{"compound": "MoNiB2", "space_group": "Pnma", "system": "(001) surface, 8.9 Å film", "method": "DFT (LDA)", "density of states within about 0.2 eV of the Fermi level [states/eV per atom]": 0.375}
{"compound": "Ir6ZrHf", "space_group": "P4/mmm, #123", "system": "titanium substitutional on zirconium, 1-in-4 replacement", "method": "DFT-r2SCAN", "lattice constant a [Å]": 5.565, "lattice constant c [Å]": 3.939, "mean distance from the doped site to its 12 nearest neighbours [Å]": 2.742, "change in volume per atom [%]": -0.942}
{"compound": "BZO (BaZrO3)", "space_group": "I4/mcm, #140", "system": "hafnium substitutional on zirconium, 1-in-8 replacement", "method": "evGW@r²SCAN", "calculated widest gap near the Fermi level [eV]": 4.899, "calculated gap between filled and empty levels [eV]": 4.899, "lab value": "undoped BaZrO3 (perovskite, Pm-3m): band gap = 5.0 eV (powder, optical spectroscopy)"}
{"compound": "Pd8Mo", "space_group": "I4/mmm, #139", "method": "rev-vdW-DF2", "density of states within about 0.4 eV of the Fermi level [states/eV per atom]": 0.975}